Computed values

Task: estimate the linear response in PBEsol result for YRh6Si4 [P-6m2].
Answer: λe-ph 0.24

Task: estimate the linear response in PBEsol result for BeCu3Li2 [P4/mmm].
Answer: λe-ph 0.32

Q: What does linear response in PBEsol give for N2ScZr [P4/mmm]?
A: The λe-ph is 0.39.

Task: estimate the linear response in PBEsol result for AuYb [Pm-3m].
Answer: λe-ph 0.20

Task: estimate the linear response in PBEsol result for OsRhTi2 [Fm-3m].
Answer: λe-ph 0.65

Task: estimate the linear response in PBEsol result for Ba2Bi2Sb [Imm2].
Answer: λe-ph 1.08

Q: What does linear response in PBEsol give for Au4LuSr [P4/mmm]?
A: The λe-ph is 0.25.

Q: What does linear response in r2SCAN give for CuSn3As4 [P-43m]?
A: The λe-ph is 0.67.

Q: What does linear response in r2SCAN give for AlCuGa [F-43m]?
A: The λe-ph is 0.33.

Task: estimate the linear response in PBEsol result for rock-salt indium monoselenide [Fm-3m].
Answer: λe-ph 1.18

Q: What does linear response in PBEsol give for tetragonal Bi2Pd?
A: The λe-ph is 0.87.
Experimentally, Bi2Pd (alpha, monoclinic centrosymmetric, C2/m) has an electron–phonon coupling constant of 0.54 (single crystal, by McMillan's formula, heat capacity with McMillan analysis).

Task: estimate the linear response in PBEsol result for CaAu5 [F-43m].
Answer: λe-ph 0.43

Q: What does linear response in PBEsol give for Li2TlIn [Fm-3m]?
A: The λe-ph is 0.69.

Q: What does linear response in PBEsol give for CuGeZr4 [I422]?
A: The λe-ph is 0.69.

Q: What does linear response in PBEsol give for MgPb2H [P4/nmm]?
A: The λe-ph is 1.26.

Q: What does linear response in PBEsol give for Ac2PdPt [Amm2]?
A: The λe-ph is 0.33.